DFT results

Within MACE-MPA-0 (machine-learned potential), MnCoPt6 in R-3m, rhombohedral (remark: without LO-TO splitting) is found to have a top optical phonon of 183 cm-1. Within DFT (PBEsol), rutile HfO2 in P42/mnm, tetragonal (remark: without LO-TO splitting) is found to have a top optical phonon of 797 cm-1. In the lab, HfO2 (P21/c) shows a highest zone-centre phonon of 773 cm⁻¹ (Raman scattering). Within DFT (PBE), rock-salt NaCl in Fm-3m (remark: without LO-TO splitting) is found to have a top optical phonon of 153 cm-1. As measured, NaCl (Fm-3m) has a highest zone-centre phonon of 164 cm⁻¹ (film, far-infrared transmission). GaAs (-4.5% uniaxial strain along [111]) was studied in GFN1-xTB (tight binding) (remark: without LO-TO splitting), where its top optical phonon equals 236 cm-1. As measured, unstrained GaAs (F-43m) has a highest zone-centre phonon of 268.2 cm⁻¹ (far-infrared ellipsometry). GeSi2 in P3m1 (-2.4% biaxial strain in the (11-20) plane, other dimensions held) was studied in PET-OMAD-S (machine-learned potential) (remark: without LO-TO splitting), where its top optical phonon equals 508 cm-1. Within MACE-MPA-0 (machine-learned potential), Sr2ZrRuO6 in C2/m, monoclinic (remark: without LO-TO splitting) is found to have a top optical phonon of 715 cm-1. ordered Sn0.5Si0.5O2 in Cmmm, orthorhombic (+1.5% biaxial strain in the (010) plane) was studied in DFT (PBEsol) (remark: without LO-TO splitting), where its top optical phonon equals 800 cm-1. Within r²SCAN+D4, AlN (+1% biaxial strain in the (0001) plane) (remark: without LO-TO splitting) is found to have a top optical phonon of 738 cm-1. Measurements on AlN (F-43m) find a highest zone-centre phonon of 646 cm⁻¹ (film, infrared spectroscopic ellipsometry). Within r2SCAN meta-GGA, Sr2HfGeO6 in Fm-3m, cubic (remark: without LO-TO splitting) is found to have a top optical phonon of 850 cm-1. B3AlP2As2 in Cm was studied in GFN1-xTB (tight binding) (remark: without LO-TO splitting), where its top optical phonon equals 700 cm-1. Within SevenNet-0 (machine-learned potential), FeCoF4 in Cmmm, orthorhombic (-1.6% uniaxial strain along [010]) (remark: without LO-TO splitting) is found to have a top optical phonon of 458 cm-1. Within DFT (PBE), CsLiH4SO5 in Cm (+1.5% biaxial strain in the (001) plane) (remark: without LO-TO splitting) is found to have a top optical phonon of 3287 cm-1. xenotime-type ScPO4 was studied in DFT (PBEsol) (remark: without LO-TO splitting), where its top optical phonon equals 1055 cm-1. HfB2 in P6/mmm, hexagonal (on the lattice of NbB2) was studied in DFT (PBEsol) (remark: without LO-TO splitting), where its top optical phonon equals 854 cm-1. ordered Ga0.5Al0.5P in P3m1, trigonal (+1.5% uniaxial strain along [0001]) was studied in DFT-LDA (remark: without LO-TO splitting), where its top optical phonon equals 438 cm-1. Within MACE-MPA-0 (machine-learned potential), CoPt5GeSi5 in Pm, monoclinic (remark: without LO-TO splitting) is found to have a top optical phonon of 367 cm-1.